{"formula": "trigonal BaSi2", "case": "(0001) plane strained biaxially by -4.5%", "xc": "r2SCAN meta-GGA", "volume [Å³ per atom]": 24, "experiment": "unstrained BaSi2 (P-3m1): volume 25.20 Å³/atom (diffraction)"}
{"formula": "MgZn2Se3", "sg": "No. 156", "xc": "TPSS", "calculated band gap [eV]": 1.6}
{"formula": "Hf2ZrVSe8", "sg": "No. 164", "case": "in the Hf2ZrVS8 lattice", "xc": "PBE+D3(BJ)", "density of states within about 0.4 eV of the Fermi level [states/eV per atom]": 0.331, "spin polarisation near the Fermi level [%]": 38.49, "largest spin moment on one atom [μB]": 1.105}
{"formula": "NbZr3O8", "sg": "No. 47", "xc": "DFT (PBEsol)", "remark": "doubtful", "density of states within about 0.4 eV of the Fermi level [states/eV per atom]": 0.325}
{"formula": "2H-SiC", "sg": "P63mc", "case": "+0.75% biaxial strain in the (0001) plane", "xc": "EDIP (force field)", "energy relative to the unstrained cell [meV/atom]": 1.826, "mean in-plane stress, positive in tension [GPa]": 3.735}
{"formula": "LiCrRu2", "sg": "No. 225", "xc": "DFT (PBE)", "lowest optical phonon at the zone centre (negative if imaginary) [cm⁻¹]": 101.1}
{"formula": "Si3Ge5", "sg": "P-43m", "xc": "DFT (PBEsol)", "lowest optical phonon at the zone centre (negative if imaginary) [cm⁻¹]": 77.62}
{"formula": "MnBi", "sg": "No. 194", "case": "(0001) plane strained biaxially by +1.2%", "xc": "SevenNet-l3i5 (machine-learned potential)", "energy relative to the unstrained cell [meV/atom]": 1.561, "mean in-plane stress, positive in tension [GPa]": 0.890}
{"formula": "SnMo3S8", "sg": "No. 187", "xc": "SevenNet-0 (machine-learned potential)", "remark": "doubtful: it includes the strain energy of another functional's geometry", "energy of formation [eV per atom]": -0.6}
{"formula": "Na4H3F", "sg": "Pm-3m", "case": "-1% uniaxial strain along [110]", "xc": "rev-vdW-DF2", "mean electron mass [electron masses]": 0.42}
{"formula": "PbFCl-type LaOCl", "case": "(100) plane strained biaxially by +4.5%", "xc": "DFT (PBE)", "volume [Å³ per atom]": 21, "experiment": "unstrained LaOCl (P4/nmm): volume 19.46 Å³/atom (diffraction)"}
{"formula": "SrAl2ZrO6", "sg": "No. 155", "xc": "DFT (PBEsol)", "remark": "doubtful", "hole mass (harmonic mean over directions) [m_e]": 1.931}
{"formula": "CaZn2AsBi", "sg": "No. 156", "xc": "DFT (PBEsol)", "density [g/cm³]": 6.447, "mean distance to the nearest neighbour [Å]": 2.680, "lattice constant a [Å]": 4.321, "lattice constant c [Å]": 7.244, "mean distance from the Zn site to its first shell of neighbours [Å]": 2.771}
{"formula": "GeHfO3", "sg": "No. 38", "xc": "DFT (PBE)", "calculated band gap [eV]": 2.5}
{"formula": "BaPbSr2Hf4O12", "sg": "No. 139", "case": "+1% equibiaxial strain in (001), other strain components zero", "xc": "r2SCAN meta-GGA", "calculated smallest direct gap [eV]": 4.249}
{"formula": "zabuyelite (Li2CO3)", "case": "(100) plane strained biaxially by -0.75%", "xc": "DFT (PBE)", "static permittivity": 5, "experiment": "unstrained Li2CO3 (monoclinic, C2/c): static permittivity 4.9 (at 166 kHz)"}
{"formula": "Mg3ZnO4", "sg": "Pmmm", "case": "-1% uniaxial strain along [100]", "xc": "rigid-ion Morse (force field)", "energy relative to the unstrained cell [meV/atom]": 0.792, "uniaxial stress, positive in tension [GPa]": -2.716}
{"formula": "Zr2TiNbC2Si2", "sg": "No. 25", "case": "(010) plane strained biaxially by +1.6%", "xc": "DFT (PBE)", "density of states within about 0.2 eV of the Fermi level [states/eV per atom]": 0.562}
{"formula": "CrSeTe", "sg": "No. 156", "case": "under +0.75% shear between [0001] and [11-20]", "xc": "rev-vdW-DF2", "density of states within about 0.2 eV of the Fermi level [states/eV per atom]": 0.526, "mean Fermi velocity [10⁵ m/s]": 4.315, "spin polarisation near the Fermi level [%]": 55.53, "largest spin moment on one atom [μB]": 2.581, "energy relative to the unstrained cell [meV/atom]": 0.071, "shear stress [GPa]": 0.134}
{"formula": "ordered Sn0.5Si0.5O2", "sg": "No. 4", "xc": "mBJ", "calculated smallest direct gap [eV]": 4.532}
{"formula": "BaCaZr2O6", "sg": "No. 121", "case": "in the BaSrZr2O6 lattice", "xc": "DFT (PBEsol)", "mean electron mass [electron masses]": 0.90}
{"formula": "TaP", "sg": "No. 187", "xc": "RPBE", "calculated band gap [eV]": 0.0, "experiment": "TaP (I41md): band gap 0 eV (metallic, no gap)"}
{"formula": "Ca3LaSi8", "sg": "No. 115", "xc": "DFT (PBE)", "energy of formation [eV per atom]": -0.4}
{"formula": "wurtzite BP", "sg": "No. 186", "xc": "HSE06@PBE", "calculated band gap [eV]": 1.6, "experiment": "BP (zinc blende, F-43m): band gap 2.0 eV"}
{"formula": "Tl5AlBi6", "sg": "No. 139", "xc": "DFT (PBEsol)", "volume [Å³ per atom]": 29}
{"formula": "NiAu", "sg": "No. 12", "case": "(100) plane strained biaxially by -2%", "xc": "DFT (PBE)", "net moment [μB per atom]": 0.2}
{"formula": "WSiC2", "sg": "No. 156", "case": "uniaxial [11-20] strain of -0.5%", "xc": "r2SCAN meta-GGA", "density of states within about 0.4 eV of the Fermi level [states/eV per atom]": 0.311}
{"formula": "YCrGe3", "sg": "No. 194", "case": "alternating spin-up and spin-down (0001) planes", "xc": "WC", "remark": "doubtful: it includes the strain energy of another functional's geometry", "energy relative to the ferromagnetic start [meV per Cr atom]": 111.8}
{"formula": "ordered WS0.5Se1.5", "sg": "No. 156", "case": "uniaxial [1-100] strain of -1%", "xc": "PBE+D3(BJ)", "lattice constant a [Å]": 3.221, "lattice constant c [Å]": 12.63, "density [g/cm³]": 9.261, "mean distance to the nearest neighbour [Å]": 2.485, "shortest distance from W to its first shell of neighbours [Å]": 2.411, "longest distance from W to its first shell of neighbours [Å]": 2.536}
{"formula": "fcc Co", "xc": "r2SCAN meta-GGA", "volume [Å³ per atom]": 11, "experiment": "volume 11.17 Å³/atom (diffraction)"}
{"formula": "ordered GaP0.25As0.75", "sg": "No. 25", "xc": "DFT (PBEsol)", "bulk modulus [GPa]": 73}
{"formula": "Zn4ZrSb2As2", "sg": "No. 123", "xc": "DFT (PBE)", "density of states within about 0.2 eV of the Fermi level [states/eV per atom]": 0.288}